First-principles data

Within GAM, rhombohedral Ru-Cu-Al compound Ru$_2$CuAl$_4$ (No. 166) is found to have a volume per atom of 13.9 Å³ per atom. hexagonal C2 Ga1 Hf4 Te1 (No. 187) was studied in DFT (r2SCAN), where its D(E) averaged from about 0.2 eV below to about 0.2 eV above E$_F$ equals 0.205 states/eV per atom. orthorhombic titanium hafnium vanadium oxide (TiHf$_2$VO$_8$) (No. 21) (+2% (100) biaxial strain) was studied in HSE12, where its maximum local spin moment equals 0.885 μB. Within r2SCAN+rVV10, C8H26Al2N4 (P-1) is found to have a computed lowest direct bandgap of 4.159 eV. monoclinic Mg-In-Al compound Mg$_2$InAl$_2$ (No. 10) was studied in DFT-PBEsol, where its mean bond length between the In site and its 12 nearest neighbours equals 3.131 Å. Within r2SCAN+rVV10, MoIrNi (P21/m) is found to have a D(E) averaged from about 0.2 eV below to about 0.2 eV above E$_F$ of 0.726 states/eV per atom. Within DFT-PBEsol, Pd6Au5Cd (P2/m) is found to have a polycrystalline shear modulus in the Voigt-Reuss-Hill approximation of 41.25 GPa, an E$_{VRH}$ of 115.0 GPa, a Poisson's ratio (Voigt–Reuss–Hill average) of 0.393, a longitudinal sound velocity v$_l$ (polycrystalline) of 3.931 km s⁻¹, a transverse elastic wave velocity in the polycrystal of 1.649 km s⁻¹ and an elastic Debye temperature θ$_D$ of 221.1 K. UCo2Ge2 (P4/mmm) was studied in hybrid DFT (HSE06), where its magnetization M equals 0.63 μB per atom. Within DFT-PBEsol, cubic potassium calcium lead iodide (K$_2$CaPbI$_6$) (No. 225) (cell parameters taken from K$_2$CaPbBr$_6$) is found to have an onset of the high-absorption region (α ≥ 10/μm) of 3.384 eV, a reflectance at 589 nm of 17.94 %, a refractive index n (λ = 589 nm) of 2.469, an extinction coefficient k at 589 nm of 0.000, a refractive index n (λ = 193 nm) of 2.096 and an extinction coefficient k at 193 nm of 2.018. Sr3Al2O6 (I4/mmm) was studied in DFT (LDA), where its CBM effective mass equals 0.54 mₑ. Y3NbO7 (Cmcm) (+1.6% biaxial strain in the (001) plane) was studied in hybrid DFT (HSE06), where its a equals 10.68 Å, its length of lattice vector b equals 7.416 Å, its lattice parameter c equals 7.379 Å, its density equals 5.362 g/cm^3, its avg. NN distance r$_{NN}$ equals 2.091 Å and its shortest center-to-vertex distance in the Nb coordination polyhedron equals 1.932 Å. Within SCAN+rVV10, IrAl2 (Fm-3m) is found to have a D(E) averaged from about 0.2 eV below to about 0.2 eV above E$_F$ of 0.393 states/eV per atom and a mean magnitude of the group velocity on the Fermi surface of 8.920 10⁵ m/s. Within rSCAN, hcp Cd (P63/mmc) (at 3 GPa) is found to have a D(E) averaged from about 0.2 eV below to about 0.2 eV above E$_F$ of 0.246 states/eV per atom. rhombohedral C5 Mo1 Si4 (No. 160) (+1% (0001) biaxial strain, out-of-plane dimension fixed) was studied in MACE-MPA-0 (machine-learned potential), where its energy relative to the unstrained structure equals 3.243 meV atom⁻¹ and its mean in-plane stress σ$_∥$ (positive = tensile) equals 4.685 GPa. Measurements on C9H6CrO3 (P21/m) at ambient pressure find a volume of 11.10 Å³/atom (100 K, diffraction). Within HSE06+D3, monoclinic C$_9$H$_6$CrO$_3$ (No. 11) (under 3 GPa) is found to have a volume per atom of 9.5 Å³ per atom. orthorhombic Ca-Zn compound CaZn (No. 63) ([100]–[010] shear strain: +1.2%) was studied in DFT (LDA), where its computed VBM–CBM gap equals 0.00 eV. trigonal O1 Se1 Si1 (No. 144) was studied in hybrid DFT (HSE06), where its CBM effective mass equals 0.45 mₑ. Within DFT (r2SCAN), orthorhombic V-Mn-Al compound V$_2$Mn$_3$Al (No. 65) (remark: doubtful) is found to have an a of 4.246 Å, a length of lattice vector b of 12.74 Å, a lattice parameter c of 3.044 Å, a density of 5.924 g/cm^3 and an avg. NN distance r$_{NN}$ of 2.592 Å. tetragonal mercury fluoride (HgF) (No. 139) was studied in optPBE-vdW, where its lowest optical phonon frequency at Γ (imaginary shown as negative) equals 40.91 cm^-1. Within MACE-MPA-0 (machine-learned potential), orthorhombic chromium palladium boride (Cr$_2$PdB$_2$) (No. 71) (remark: not the ground state) is found to have a ΔE$_f$ of -0.10 eV/atom. Experimentally, unstrained ZrRuSi (Fe2P type, P-62m) has a band gap of 0 eV (a metal, no gap). Within DFT (r2SCAN), ZrRuSi (Pnma) (+1.2% uniaxial strain along [001]) is found to have a computed VBM–CBM gap of 0.00 eV. cubic aluminum ruthenium oxide (AlRuO$_3$) (No. 221) was studied in revTPSS, where its refractive index n (λ = 193 nm) equals 1.952 and its extinction coefficient k at 193 nm equals 2.116. tetragonal Al2 Ge1 Se1 (No. 122) (under 4 GPa) was studied in DFT (r2SCAN), where its volume per atom equals 22.4 Å³ per atom. Within DFT (LDA), monoclinic palladium chromium selenide (PdCrSe$_4$) (No. 10) (spin-restricted) is found to have a computed VBM–CBM gap of 0.00 eV. Within WC, monoclinic americium iodide (AmI$_2$) (No. 14) is found to have a magnetization M of 2.33 μB per atom. Within DFT-PBEsol, rhombohedral Fe-Co-In compound Fe$_2$Co$_2$In (No. 166) is found to have a single-crystal elastic constant C44 of 59.13 GPa, a Poisson's ratio (Voigt–Reuss–Hill average) of 0.335, a longitudinal sound velocity v$_l$ (polycrystalline) of 5.362 km s⁻¹, a transverse elastic wave velocity in the polycrystal of 2.673 km s⁻¹ and an elastic Debye temperature θ$_D$ of 384.7 K. Within DFT-PBEsol, tetragonal Al2 C1 S1 (No. 122) is found to have an ε$_s$ of 10.7. Experimentally, C7H6N4S3 (P-1) has a volume of 12.04 Å³/atom (100 K, diffraction). C7H6N4S3 (P-1) was studied in HSE06+D3, where its volume per atom equals 12.5 Å³ per atom. trigonal Ga1 In7 Se5 Te3 (No. 156) (under 3 GPa) was studied in HSE06+D3, where its computed VBM–CBM gap equals 0.77 eV. Within r2SCAN-L, trigonal ruthenium cobalt lead oxide (RuCoPbO$_6$) (No. 163) is found to have a D(E) averaged from about 0.4 eV below to about 0.4 eV above E$_F$ of 0.459 states/eV per atom, a spin polarization near the Fermi level of 39.19 % and a maximum local spin moment of 0.956 μB. Within PET-MAD-S 1.6 (machine-learned potential), Pb2CdS2Se (C2/m) is found to have a volume per atom of 25.5 Å³ per atom. orthorhombic Fe-Pt-Ni compound Fe$_3$PtNi$_2$ (No. 65) ([001]–[100] shear strain: +2.4%) was studied in AM05, where its computed VBM–CBM gap equals 0.00 eV.